Calculated properties

IrRh (P4/mmm) / PBEsol / volume: 13.8 A^3/atom
A15 V3Si / SCAN (remark: doubtful: it includes the strain energy of another functional's geometry) / formation energy per atom: -0.48 eV/atom [experiment: formation enthalpy = -36.9 kcal/mol (298 K)]
rock-salt LiCl (Fm-3m) / PBE (remark: without LO-TO splitting) / maximum zone-center phonon frequency (no LO-TO splitting): 168 cm⁻¹ [experiment: LiCl (Fm-3m): highest zone-centre phonon = 201 cm⁻¹ (film, far-infrared transmission)]
TiPdSi (F-43m) / PBEsol (remark: without LO-TO splitting) / maximum zone-center phonon frequency (no LO-TO splitting): 293 cm⁻¹